First-principles data

* CsAuSnS3 in C2/m: r2SCAN meta-GGA high-frequency dielectric constant ε_∞ (r2SCAN) 4.72
* BiMg2O2(AsO4) in Cmcm, No. 63: r2SCAN meta-GGA high-frequency dielectric constant ε_∞ (r2SCAN) 3.44
* RhSi2O(PO4)3 in P321: r2SCAN meta-GGA high-frequency dielectric constant ε_∞ (r2SCAN) 2.72
* CsTaWO6 in Imma, No. 74: r2SCAN meta-GGA high-frequency dielectric constant ε_∞ (r2SCAN) 4.85
* ZnSe: r2SCAN meta-GGA high-frequency dielectric constant ε_∞ (r2SCAN) 6.40; vs experimental value: electronic permittivity = 6.2
* Ti(CO3)2 in P21/c, No. 14: r2SCAN meta-GGA high-frequency dielectric constant ε_∞ (r2SCAN) 4.18
* CsNdS2 in P63/mmc: r2SCAN meta-GGA high-frequency dielectric constant ε_∞ (r2SCAN) 4.68
* chalcopyrite CuAlS2: r2SCAN meta-GGA high-frequency dielectric constant ε_∞ (r2SCAN) 5.99
* TlP5 in Pmc21, No. 26: r2SCAN meta-GGA high-frequency dielectric constant ε_∞ (r2SCAN) 10.11
* ZnSbO2Cl in P21/m, No. 11: r2SCAN meta-GGA high-frequency dielectric constant ε_∞ (r2SCAN) 4.49
* ordered Mg0.4Zn0.6Se0.2S0.8 in I-4m2, No. 119: r2SCAN meta-GGA high-frequency dielectric constant ε_∞ (r2SCAN) 4.81
* ordered Mg0.5Cd0.5Te in P-4m2, No. 115: r2SCAN meta-GGA high-frequency dielectric constant ε_∞ (r2SCAN) 6.05
* BaCaGaF7 in P21/c, No. 14: r2SCAN meta-GGA high-frequency dielectric constant ε_∞ (r2SCAN) 2.28
* Mg8Cd8OSe8S7 in Cm, No. 8: r2SCAN meta-GGA high-frequency dielectric constant ε_∞ (r2SCAN) 4.95
* ordered Cd0.2Zn0.8S in P63mc, No. 186: r2SCAN meta-GGA high-frequency dielectric constant ε_∞ (r2SCAN) 5.42; vs experimental value: Cd0.2Zn0.8S (alloy): electronic permittivity = 5.1 (infrared reflection)
* ordered CuGa0.5Al0.5Te2 in I-4, No. 82: r2SCAN meta-GGA high-frequency dielectric constant ε_∞ (r2SCAN) 9.98
* AgGa2AsSe2 in I-4m2, No. 119: r2SCAN meta-GGA high-frequency dielectric constant ε_∞ (r2SCAN) 9.51
* LaGaOSe2 in Pca21, No. 29: r2SCAN meta-GGA high-frequency dielectric constant ε_∞ (r2SCAN) 6.30
* Ti3SnO8 in P2/m, No. 10: r2SCAN meta-GGA high-frequency dielectric constant ε_∞ (r2SCAN) 6.06
* CdGeAsP in I212121: r2SCAN meta-GGA high-frequency dielectric constant ε_∞ (r2SCAN) 12.42
* SbAs3Se6 in P21/m, No. 11: r2SCAN meta-GGA high-frequency dielectric constant ε_∞ (r2SCAN) 15.58
* Na5Ag3S4 in Pccm: r2SCAN meta-GGA high-frequency dielectric constant ε_∞ (r2SCAN) 4.28
* RhSe2Cl7 in P21/c: r2SCAN meta-GGA high-frequency dielectric constant ε_∞ (r2SCAN) 4.16
* CaNbO4 in P-1, No. 2: r2SCAN meta-GGA high-frequency dielectric constant ε_∞ (r2SCAN) 3.76
* LuAlO3 in Pnma, No. 62: r2SCAN meta-GGA high-frequency dielectric constant ε_∞ (r2SCAN) 3.82
* ordered CdTe0.2Se0.8 in I-4m2, No. 119: r2SCAN meta-GGA high-frequency dielectric constant ε_∞ (r2SCAN) 6.84
* PbTiTeO6 in P-31c, No. 163: r2SCAN meta-GGA high-frequency dielectric constant ε_∞ (r2SCAN) 4.67
* CuBS2 in I-42d, No. 122: r2SCAN meta-GGA high-frequency dielectric constant ε_∞ (r2SCAN) 7.80
* rock-salt MgSe in Fm-3m, No. 225: r2SCAN meta-GGA high-frequency dielectric constant ε_∞ (r2SCAN) 5.76; vs experimental value: electronic permittivity = 5.9 (rock salt)
* pyrochlore Bi2Sn2O7 in Fd-3m: r2SCAN meta-GGA high-frequency dielectric constant ε_∞ (r2SCAN) 5.39
* Zn2SnO4 in P4122, No. 91: r2SCAN meta-GGA high-frequency dielectric constant ε_∞ (r2SCAN) 4.07; vs experimental value: Zn2SnO4 (Fd-3m): electronic permittivity = 4.13 (film, optical reflectance)
* In2Ga4O9 in P-3c1, No. 165: r2SCAN meta-GGA high-frequency dielectric constant ε_∞ (r2SCAN) 4.20